compound  space group  system  measured  theory  remark  result
B2F2O3Sn  P31m  -  -  SCAN+rVV10  -  average volume per atom 10 Å³ per atom
O8P2SrTa  C2/m  biaxially strained by +2% in the (001) plane  -  DFT-PBEsol  without LO-TO splitting  top zone-centre optical mode 1173 cm^-1
Ta4Cu3  P6/mmm  -  -  DFT-PBEsol  -  lowest ω_opt(Γ) (< 0 if imaginary) 84.91 cm^-1
RuSe2  P42/mnm  -  -  HSE12s  -  electronic DOS in a window of about ±0.2 eV centered on the Fermi energy 0.399 states/eV per atom
Al4CO4  I-4  -  -  GW (G0W0@HSE06)  -  calculated Eg^dir 6.250 eV
GaLiO6Sn2  R3  -  -  DFT-PBEsol  -  static relative permittivity 13
BrF3PdRb2  Amm2  -  -  PET-MAD-S 1.6+D3(BJ) (machine-learned potential)  -  average volume per atom 22 Å³ per atom
Br2FLa  P63/mmc  -0.75% [11-20] uniaxial strain  -  HSE06+D3  -  cell parameter a 4.209 angstrom; length of lattice vector c 14.34 angstrom; mass density 4.825 g/cm^3; nearest-neighbor distance averaged over all atoms 2.764 angstrom; shortest F–neighbor distance in the first coordination shell 2.418 angstrom; first-shell F bond distance (max.) 2.434 angstrom
AgNCO  P21/m  +2% biaxial strain in the (001) plane, other dimensions held  unstrained AgNCO (P21/m): highest zone-centre phonon = 2152 cm⁻¹ (powder, FT-IR absorption)  DFT (LDA)  without LO-TO splitting  top zone-centre optical mode 2263 cm^-1
HLaSeTe  Pm  -  -  DFT-r2SCAN  -  E_f -1.2 eV atom⁻¹
Cu2NiTa4  Cmmm  -  -  EAM (force field)  -  frequency of the highest optical mode at Γ in the computed cell 324.0 cm^-1; ΔH_mix relative to Ta4Cu3 (P6/mmm) and Ta4Ni3 (P6/mmm) 5.223 meV per atom
S3Se2TeZr3  P3m1  biaxially strained by -0.8% in the (0001) plane  -  r2SCAN+D3(BJ)  -  cell parameter a 3.722 angstrom; length of lattice vector c 18.47 angstrom; mass density 4.911 g/cm^3; nearest-neighbor distance averaged over all atoms 2.636 angstrom; shortest Se–neighbor distance in the first coordination shell 2.648 angstrom; first-shell Se bond distance (max.) 2.694 angstrom